- barium nickel tantalate (P3̄m1): r²SCAN volume 13.6 Å3/atom [observed: volume = 13.53 Å³/atom (diffraction)]
- EuCl₂·2H₂O (C2/m): r²SCAN+D3 volume 16.2 Å3/atom
- Mg3Au (Pm-3m): r²SCAN volume 19.5 Å3/atom [observed: Mg3Au (P-3c1): volume = 19.96 Å³/atom (diffraction)]
- Ca5Cu2Cd (I4/mcm): GGA-PBE volume 29.0 Å3/atom